{"formula": "AgCuBrCl₂", "sg": "P1̄, No. 2", "xc": "r2SCAN+rVV10", "atomic volume [Å3/atom]": 22.0}
{"formula": "CrSeI", "sg": "Cmcm, No. 63", "xc": "r2SCAN+rVV10", "atomic volume [Å3/atom]": 29.4}
{"formula": "Sc2S3", "sg": "Fddd", "xc": "DFT-r2SCAN", "atomic volume [Å3/atom]": 21.4}
{"formula": "MnP2O6", "sg": "C2/c", "xc": "r2SCAN+U", "atomic volume [Å3/atom]": 12.7, "experimental value": "volume = 12.59 Å³/atom (diffraction)"}
{"formula": "C22H24Er2O16", "sg": "P-1", "xc": "r2SCAN+rVV10", "atomic volume [Å3/atom]": 9.5}
{"formula": "PtAlSe4", "sg": "P2/m", "xc": "r2SCAN+rVV10", "atomic volume [Å3/atom]": 21.7}
{"formula": "CsHgGeSe₃", "sg": "C2/m, No. 12", "xc": "r2SCAN+rVV10", "atomic volume [Å3/atom]": 32.0}
{"formula": "V₅Te₈", "sg": "C2/m, No. 12", "xc": "r2SCAN+rVV10", "atomic volume [Å3/atom]": 24.8}